Task: estimate the DFT (r2SCAN) result for W on the Pb site (WPb) in Pb1 Se2 in I4/mcm, #140 (1/8 substitution) (remark: doubtful: it includes the strain energy of another functional's geometry).
Answer: substitution energy 3.37 eV

Q: What does SevenNet-0 (machine-learned potential) give for Cr1 Mo2 W1 in P4/mmm, #123?
A: The shear modulus (Hill average) is 14.24 GPa, the Young's modulus (Hill average) is 41.90 GPa, the elastic constant C11 is 299.7 GPa, the elastic constant C12 is 218.0 GPa, the elastic constant C13 is 219.4 GPa and the elastic constant C33 is 308.4 GPa.

Task: estimate the HSEsol result for Pt on the Ag site (PtAg) in Ag4 Au4 Pd1 in I4/mmm, #139 (1/12 substitution).
Answer: density of states within about 0.4 eV of the Fermi level 0.234 states/eV per atom

Task: estimate the DFT (r2SCAN) result for HoOH in F-43m.
Answer: volume 12.1 Å³ per atom

Q: What does MACE-MPA-0 (machine-learned potential) give for Ba1 Ca1 Ga1 in P4/nmm, #129?
A: The shear modulus (Hill average) is 10.49 GPa, the Young's modulus (Hill average) is 27.09 GPa, the elastic constant C11 is 34.96 GPa, the elastic constant C12 is 10.24 GPa, the elastic constant C13 is 16.71 GPa and the elastic constant C33 is 39.86 GPa.

Q: What does TASK give for a (010) film of Li2TlCl3 (about 8 Å thick (on the ordered crystal's own axes))?
A: The ionization potential is 6.54 eV.

Q: What does hybrid DFT (HSE06) give for a neutral vacant Ba site (VBa) (next to 8 Au and 4 Ge) in Au3 Ba2 Ge1 in Pmm2, #25 (24-site supercell)?
A: The density of states within about 0.4 eV of the Fermi level is 0.371 states/eV per atom.

Q: What does DFT-PBEsol give for PbSbO2I in P21/m?
A: The volume is 23.6 Å³ per atom.

Q: What does PET-MAD-S 1.6 (machine-learned potential) give for a neutral Cu-on-Si antisite defect (CuSi) in Ba3 Cu3 Si2 in R$\bar{3}$m, #166 (32-atom supercell, referenced to the pure elements)?
A: The defect formation energy is 1.67 eV.

Task: estimate the hybrid DFT (HSE06) result for Pt(10$\bar{1}$0) surface in P6$_{3}$/mmc, #194 (thickness t = 9.5 Å).
Answer: computed band gap 0.00 eV
When bulk Pt (phase not stated) is measured, the band gap is 0 eV (a metal, no gap).

Task: estimate the r2SCAN+rVV10 result for Ta1 Te4 in P4/mcc, #124.
Answer: computed band gap 0.00 eV
In the lab, it shows a band gap of 0 eV (metallic, no gap).

Q: What does DFT-PBEsol give for Co1 Ge1 U1 in Pnma, #62?
A: The density of states within about 0.4 eV of the Fermi level is 1.611 states/eV per atom, the spin polarisation near the Fermi level is 42.04 % and the largest spin moment on one atom is 1.034 μB.

Q: What does SevenNet-l3i5 (machine-learned potential) give for Co4 Fe1 Ni3 in P$\bar{6}$m2, #187?
A: The energy of formation is -0.04 eV per atom.

Task: estimate the vdW-DF3-opt1 result for As3 P1 Sc8 Te3 in R$\bar{3}$m, #166.
Answer: density of states within about 0.4 eV of the Fermi level 0.586 states/eV per atom

Task: estimate the DFT (LDA) result for Ir1 Ru2 Si3(110) surface in P4/mmm, #123 (thickness t = 10.4 Å).
Answer: density of states within about 0.2 eV of the Fermi level 0.296 states/eV per atom

Task: estimate the r2SCAN+SOC result for Ru1 Ta2(001) surface in I4/mmm, #139 (thickness t = 19.3 Å).
Answer: surface energy 3.87 J/m²

Q: What does DFT (r2SCAN) give for Mo1 Si3 V2 Zr3 in Amm2, #38?
A: The density of states within about 0.4 eV of the Fermi level is 0.669 states/eV per atom, the spin polarisation near the Fermi level is 18.66 % and the largest spin moment on one atom is 1.707 μB.

Task: estimate the DFT-PBEsol result for Cd1 Hg1 Se5 Zn3(100) surface in Imm2, #44 (thickness t = 8.2 Å).
Answer: mean distance to the nearest neighbour 2.444 Å, distance between the film's outermost nuclei 6.976 Å and shortest distance between two atoms 2.390 Å

Task: estimate the PBEsol+DMFT result for Co2 Fe3 Mn1(010) surface in Cmmm, #65 (thickness t = 11.9 Å).
Answer: largest lasting moment of a d shell in the paramagnet 2.659 μB and largest instantaneous moment of a d shell 3.075 μB

Task: estimate the DFT (LDA) result for Cu on the Mg site (CuMg) in Ga3 Mg3 Pd2 Rh1 in P$\bar{6}$2m, #189 (1/9 substitution) (remark: doubtful: it includes the strain energy of another functional's geometry).
Answer: substitution energy 1.04 eV

Task: estimate the SevenNet-0 (machine-learned potential) result for BiAl2BO6 in C2.
Answer: bulk modulus 82 GPa

Task: estimate the DFT-PBEsol result for Co2 In1 Nb2(101) surface in P4/mbm, #127 (thickness t = 5.6 Å).
Answer: work function 4.02 eV

Q: What does r2SCAN+SOC give for Pd1 Ta1 Zn2(110) surface in P4/mmm, #123 (thickness t = 4.1 Å)?
A: The surface energy is 1.71 J/m².

Task: estimate the DFT-PBEsol result for a neutral Ga-on-Pt antisite in Zr4PtGa3 in Pmm2 (32-atom cell).
Answer: density of states within about 0.4 eV of the Fermi level 0.740 states/eV per atom